Formula & Symmetry & Case & Functional & Remark & Result & experiment \\
\hline
tetragonal zircon BiVO4 & I41/amd & (110) surface, 10.5 Å film & BLYP & - & conduction band minimum below the vacuum level 5.0 eV & - \\
(100) monoclinic ordered CoGe0.5Si0.5 surface & P2_1 & 9.1 Å thick film & PET-MAD-S 1.6 (machine-learned potential) & - & surface energy σ 1.5 J m⁻² & - \\
(11-20) rhombohedral ordered Mg0.5Zn0.5O surface & R3m & 8.1 Å thick film & GGA-PBEsol & - & surface energy σ 1.2 J m⁻² & - \\
KO3Cl phase II & R3m & - & HSE06@PBE & - & calculated VBM–CBM gap 6.7 eV & KO3Cl (P21/m): band gap = 8.0 eV (reflection and photoemission yield spectra) \\
MgCd3Zn4O8 & Cm & neutral Cd interstitial, 32-atom cell, from the pure elements & PET-OMat-S+D3(BJ) (machine-learned potential) & - & E_f 3.3 eV & - \\
monoclinic ordered Mg0.125Cd0.125Zn0.75O & Cm & - & LAK & doubtful: it includes the strain energy of another functional's geometry & enthalpy of formation -1.9 eV atom⁻¹ & - \\
(11-20) trigonal AuCuSn2 surface & P312 & 7.3 Å thick film & r²SCAN & - & mean distance to the closest neighbouring atom 2.630 Å; film thickness (nucleus to nucleus) 6.000 Å; smallest interatomic separation 2.584 Å & - \\
cubic cesium hexafluoromanganate(IV) & Fm-3m & - & GGA-PBEsol & - & unit-cell edge length a 8.887 Å & a = 8.92 Å (K2PtCl6 type) \\